With HSE06 hybrid DFT, we obtain for Sn3Ge3Si2 in R3m a calculated energy band gap of 0.0 eV.
Calculations on C8H8N2O2 in C2/c (pressurized to 4.5 GPa) with rVV10 (remark: without LO-TO splitting) yield a highest-frequency Γ mode without LO–TO splitting of 3167 cm^-1.
Calculations on Be3Mg4S6Se in R3m with DFT (PBEsol) yield a calculated smallest valence-to-conduction band gap at the same k-point of 2.361 eV.
Calculations on FeSr2O3Cl in P4/nmm with rev-vdW-DF2 yield a DOS near E_F (about ±0.4 eV) of 0.404 states/eV per atom, a near-E_F spin polarization of -73.56 % and a maximum local spin moment of 3.418 μB. In the lab, FeSr2O3Cl (P4/nmm) shows an ordered moment of 3.929 μB (for Fe, 4 K, neutron powder diffraction).